First-principles data

Compound  Space group  System  Theory  Remark  Result  observed
TiIr8  I4/mmm  (110) surface, 11.5 Å film  PBEsol  -  surface energy per unit area 3.1 J/m²  -
MgRh2  -  (10-10)-oriented film, ~13 Å thick, outermost Mg replaced by Al  PBEsol  -  work function φ 4.6 eV  -
Tl5BiSe4  C2/m, #12  -  r2SCAN  doubtful: it includes the strain energy of another functional's geometry  E_form -0.4 eV per atom  -
AgGaGeSe4  I-4, #82  point defect In_Ga, 1/5 substitution  B3PW91  -  calculated largest eigenvalue gap in the neighborhood of the Fermi level 2.430 eV; calculated E_LUMO − E_HOMO 2.430 eV  undoped Ag0.5Ga0.5Ge0.5Se2 (alloy, I-42d): band gap = 1.85 eV (optical absorption)
Ba5SeS3Te  Imm2, #44  -  HSE06  -  mean bond length at the S site for 6-fold coordination 3.265 Å  -
AgAuC2N2S2  Cc, #9  -  PBEsol  -  electron effective mass m* 0.61 mₑ  -
Pd6Cu2Ge  P-62m, #189  (10-10) surface, t_film = 12.5 Å  r2SCAN+D3(BJ)+SOC  -  work function φ 4.7 eV  -
MgCu2In  P63/mmc, #194  neutral point defect Mg_Cu, 32-atom supercell, elemental reference states  PBEsol  -  defect formation energy 0.4 eV  -
HgZn2S2Te  P3m1, #156  -  LDA  -  E_form -0.5 eV per atom  -
TaFe2Al  P4/mmm, #123  neutral point defect V_Ta, 32-atom supercell, elemental reference states  SCAN+rVV10  doubtful: it includes the strain energy of another functional's geometry  defect formation energy 4.9 eV  -
LaYAuZn  F-43m, #216  point defect Ag_Au, 1/8 substitution  PBEsol  -  energy of substitution 1.0 eV  -
La2Ni9Si  Cmmm  Y substituting for La, 1 in 6  rev-vdW-DF2  doubtful: it includes the strain energy of another functional's geometry  energy of substitution -0.5 eV  -
BaAu2GaAl  P4/nmm, #129  (100) surface, t_film = 4.6 Å  HISS  -  N(E) within ~0.2 eV of E_F 0.506 states/eV per atom  -
La5InSe4  I4/m  (110) surface, 13.7 Å film  HSE06  -  calculated VBM–CBM gap 0.0 eV  -
Sc2MnRh3  Cmmm, #65  (100) surface, t_film = 6.5 Å  r2SCAN  -  average nearest-neighbor distance 2.668 Å; film thickness measured between the outermost atomic centers 4.528 Å; minimum nearest-neighbour distance 2.601 Å  -
AcHO2  P21/m, #11  (010) surface, t_film = 12.2 Å  HSEsol  doubtful: it includes the strain energy of another functional's geometry  surface energy per unit area 0.8 J/m²  -
Mg3Y3Au2Ga  P-62m  -  r2SCAN  -  mean atomic volume 23 Å³/atom  -
Mg2Zn3S4Te  R3m, #160  (11-20) surface, t_film = 5.9 Å  PBEsol  -  ionisation energy 5.8 eV  -
L12 scandium trialuminide  -  -  PBEsol  -  N(E) within ~0.4 eV of E_F 0.326 states/eV per atom  -
Mg4Se2I3Br  Cm, #8  -  PET-OMAD-S+D3(BJ) (machine-learned potential)  -  modulus of rigidity (Hill average) 18.22 GPa; VRH-averaged elastic modulus E 45.80 GPa; Γ-point frequency of the computational cell's topmost phonon branch 316.2 cm-1; enthalpy of mixing ΔH_mix from the P-3m1 end members Mg2SeI2 and Mg2SeBr2 3.431 meV per atom; Poisson's ratio (Hill) 0.257  -
Sc5Co2  C2/c, #15  (001) surface, t_film = 9.5 Å  HSE06  -  N(E) within ~0.2 eV of E_F 0.638 states/eV per atom  -
HfNbAg  P4/nmm, #129  -  PET-OMat-S (machine-learned potential)  -  E_form -0.1 eV per atom  -
Ir2Ni  Pnma  neutral Ni vacancy, 24-atom cell, Ir-rich  rev-vdW-DF2  doubtful: it includes the strain energy of another functional's geometry  defect formation energy 2.0 eV  -
CoSn4  Ccce, #68  (110) surface, t_film = 8.2 Å  LDA  -  work function φ 4.5 eV  -